DFT results

crystal  space group  case  theory  remark  result  observed
ScRhAu2  P4/mmm  +1.5% uniaxial strain along [110]  r2SCAN meta-GGA  -  a-axis length 3.971 Å; lattice parameter c 4.209 Å; theoretical density 13.56 g/cm^3; average nearest-neighbor distance 2.776 Å; min. Au–1NN distance 2.776 Å; longest Au bond length in the first coordination shell 2.893 Å  -
ordered Nb0.875Ta0.125  I4/mmm, No. 139  -  GGA-PBEsol  -  lowest zone-center optical phonon frequency (negative if imaginary) 100.1 cm^-1; ρ_ab (phonon-limited, 300 K) 18.73 μΩ-cm; c-axis ρ_e-ph at 300 K 20.14 μΩ-cm; electron-phonon coupling parameter 1.288; conduction-electron mean free path at 300 K 2.511 nm  -
BAl3P3As  Pmm2, No. 25  -  GGA-PBEsol  -  bulk modulus B 94 GPa  -
LaPd2Al  Pmmn, No. 59  -  GGA-PBEsol  -  Voigt–Reuss–Hill shear modulus 18.68 GPa; modulus of elasticity (Hill average) 52.28 GPa; ν_H 0.399; v_L (polycrystal) 3.803 km/s; isotropic aggregate V_S 1.557 km/s; Debye temperature from elastic constants 192.0 K  -
MoCo  P4/mmm, No. 123  with the lattice vectors of MoIr  vdW-DF2  -  net magnetic moment μ 0.00 μB/atom  -
Sr4NiPtCu2P4  Imm2, No. 44  under biaxial strain of +2% in the (001) plane  HSE06 hybrid DFT  -  ΔE vs. the undeformed cell 7.497 meV atom⁻¹; average in-plane stress (σ_xx + σ_yy)/2 (tensile > 0) 2.836 GPa  -
NaBaAgSnS4  I-4, No. 82  pressure: 3 GPa  r2SCAN meta-GGA  -  static dielectric constant 10.6  -
ordered La3Sn0.5Si0.5C  Fm-3m, No. 225  -  r2SCAN meta-GGA  -  calculated electronic band gap 0.00 eV  -
BaMgPd2  R-3m, No. 166  -  HSE06 hybrid DFT  -  V/N 25.3 Å^3/atom  -
KLa2TaS4O2  P-1, No. 2  -  GGA-PBEsol  -  V/N 22.3 Å^3/atom  -
Cd3Hg3S4Se2  P3m1, No. 156  -  HSE06 hybrid DFT  -  calculated electronic band gap 0.57 eV  -
AgPd5Al4  P4/mmm, No. 123  -  r²SCAN+rVV10  -  V/N 14.4 Å^3/atom  -
LaAg4In2  I4/mmm, No. 139  -  r2SCAN meta-GGA  -  ρ_ab (phonon-limited, 300 K) 28.98 μΩ-cm; c-axis ρ_e-ph at 300 K 20.88 μΩ-cm; electron-phonon coupling parameter 0.421; conduction-electron mean free path at 300 K 7.248 nm  -
In3Al2P5  I-4m2  -  B3PW91  -  calculated electronic band gap 2.42 eV  In3Al2P5 (alloy, P63mc): band gap = 2.23 eV (nanostructure, 300 K, photoluminescence)
YTi2Al4  I4/mmm, No. 139  -  mBEEF  -  V/N 18.2 Å^3/atom  -
Ti5TaIr2  P-4m2, No. 115  -  SevenNet-l3i5 (machine-learned potential)  -  stiffness matrix element C44 32.26 GPa; ν_H 0.422; v_L (polycrystal) 4.799 km/s; isotropic aggregate V_S 1.763 km/s; Debye temperature from elastic constants 236.2 K  -
La2Ag5PtAl4  Cmmm, No. 65  -  PET-OMat-S (machine-learned potential)  -  isotropic aggregate V_S 2.147 km/s; Debye temperature from elastic constants 262.6 K  -
AlB3As4  R3m, No. 160  -  HSE06 hybrid DFT  -  calculated lowest direct band-gap energy E_dir 1.664 eV  -
SrMn2As2  P-3m1, No. 164  -  r2SCAN meta-GGA  not the ground state; doubtful: it relaxed to a cell whose proportions differ from the given one's by over 8%  net magnetic moment μ 1.98 μB/atom  -
Ba2SrPbPt2O6  Cm, No. 8  under biaxial strain of +0.8% in the (010) plane  r2SCAN meta-GGA  -  lowest zone-center optical phonon frequency (negative if imaginary) 29.31 cm^-1  -
ZrPd3Au2  Cmmm, No. 65  -  BEEF-vdW  -  E_form -0.53 eV atom⁻¹  -
Ba5SrTe2Se4  C2/m, No. 12  -  HSE06 hybrid DFT  -  theoretical density 4.928 g/cm^3; average nearest-neighbor distance 3.311 Å; a-axis length 24.72 Å; unit-cell edge length b 4.737 Å; lattice parameter c 8.209 Å; cell angle beta (conventional cell) 109.4 °  -
La4IrZn3  P4/mmm, No. 123  -  PET-OMat-S (machine-learned potential)  -  lowest zone-center optical phonon frequency (negative if imaginary) 14.13 cm^-1  -
CuAsS  P-3m1, No. 164  under biaxial strain of -2.4% in the (10-10) plane  HISS  -  V/N 18.8 Å^3/atom  unstrained CuAsS (Pnma): volume = 19.37 Å³/atom (diffraction)